When Ga substituting for Sn (site 3 of 5) in Sn5Ge4Si [Cm] (1 in 15) is calculated with DFT (PBEsol), the a is 7.390 Å, the unit-cell edge length b is 4.269 Å, the c-axis lattice parameter is 17.82 Å, the ⟨d⟩ from the doped site to its 4 NNs is 2.600 Å and the volumetric strain based on volume per atom is -1.756 %.
We ran SevenNet-0 (machine-learned potential) on S_P in orthorhombic P (phosphorus) [Cmce] (1-in-24 replacement) (remark: doubtful: it includes the strain energy of another functional's geometry) and found that its substitution energy is 0.34 eV.
We ran DFT (PBEsol) on FePt [R-3m] and found that its V/N is 13.5 Å³ per atom. In the lab, FePt (P4/mmm) shows a volume of 13.70 Å³/atom (diffraction).
We ran rev-vdW-DF2 on a sheet of SnPtS2Se2 [C2/m] (1 layer) and found that its ionisation energy is 6.19 eV.
We ran rev-vdW-DF2 on Bi substituting for S (next to 3 Nb) in HfNbS4 [P-3m1] (25% Bi) and found that its electronic density of states near the Fermi level (within about 0.4 eV) is 0.426 states/eV per atom.
When monoclinic Y2TiNiO6 [P21/c] is calculated with r2SCAN+rVV10 (remark: doubtful), the CBM effective mass is 1.35 m_e.
When Ti2GeSiO8 [C2] is calculated with r2SCAN meta-GGA, the average electronic part of the relative permittivity is 2.566 and the directionally averaged long-wavelength refractive index is 1.602.
When tetragonal TaVRu2(110) surface [P4/mmm] (6.2-Å-thick slab) is calculated with DFT (PBEsol), the mean nearest-neighbor separation is 2.564 Å, the vertical distance between the film's topmost and bottommost nuclei is 4.183 Å and the minimum distance between any two atoms is 2.495 Å.
We ran DFT (PBE) on Ga substituting for Si (site 2 of 5) in Si5C3Ge2 [Cm] (1 in 15) and found that its electronic density of states near the Fermi level (within about 0.4 eV) is 0.175 states/eV per atom.
We ran DFT-LDA on W4Se3Te5 [Pm] and found that its electronic density of states near the Fermi level (within about 0.4 eV) is 0.277 states/eV per atom.
When a two-dimensional (2D) nanosheet of SnGe3S4 is calculated with rSCAN (remark: doubtful: it relaxed to a cell whose proportions differ from the given one's by over 8%), the electron affinity is 3.50 eV.
When hexagonal Ti3Mo2WSe12 [P-62m] is calculated with GFN1-xTB (tight binding) (remark: doubtful: it relaxed to a cell whose proportions differ from the given one's by over 8%), the V/N is 19.4 Å³ per atom.
When CsCl-type CuPd is calculated with EAM (force field), the V/N is 13.7 Å³ per atom. Measurements on CuPd (Pm-3m) find a volume of 13.34 Å³/atom (diffraction).
When Bi substituting for Sn in K2SnAs2 [C2/c] (1 in 6) is calculated with r2SCAN meta-GGA, the total spin magnetic moment of the cell is 1 μB and the maximum local spin moment is 0.105 μB.
When In_Ge (4-fold site) in γ-germanium(IV) nitride (16.7% In-doped) is calculated with r2SCANh, the calculated largest spacing between adjacent energy levels near the Fermi level is 2.036 eV, the calculated energy separation between the highest filled and lowest empty states is 0.000 eV, the total spin magnetic moment of the cell is 1 μB and the maximum local spin moment is 0.156 μB.
We ran PET-OMAD-S (machine-learned potential) on In_Si (next to 3 C) in trigonal GeSi3C3Sn [P3m1] (1-in-12 replacement) and found that its substitution energy is 0.62 eV.
We ran optB88-vdW on trigonal SnGe4C(11-20) surface [P3m1] (7.8-Å-thick slab) and found that its electron affinity is 4.39 eV.
We ran DFT (PBEsol) on hexagonal molybdenum phosphide (remark: doubtful: it includes the strain energy of another functional's geometry) and found that its formation energy per atom is -0.75 eV/atom.
When bcc iron(111) surface (4.1-Å-thick slab) is calculated with DFT (PBE), the work function is 3.88 eV. As measured, the (111) surface of Fe (Im-3m) has a work function of 4.81 eV (bcc, single crystal, (111) face, photoemission).
When a neutral Ge vacancy (site 2 of 2) in GeSi2N4 [Pm] (28-atom cell) is calculated with MS2, the total spin magnetic moment of the cell is 4 μB and the maximum local spin moment is 0.712 μB.
We ran DFT (PBEsol) on neutral Sc_Al in trigonal Sc2InAlN4 [P3m1] (32 atoms per supercell, pure elements as reference) and found that its E_f is -1.33 eV.
When a neutral S vacancy (next to 3 Cr) in WCrS4 [P-6m2] (24-atom cell, from the pure elements) is calculated with rVV10 (remark: doubtful), the E_f is 2.23 eV.
We ran PBE+D3(BJ) on a sheet of InAlSe2Te [Cm] (2 layers) and found that its cleavage energy Ecl is 0.32 J/m^2.
We ran PBE+D3(BJ) on trigonal WMoSSe3 [P3m1] and found that its calculated largest spacing between adjacent energy levels near the Fermi level is 0.699 eV and its calculated energy separation between the highest filled and lowest empty states is 0.699 eV.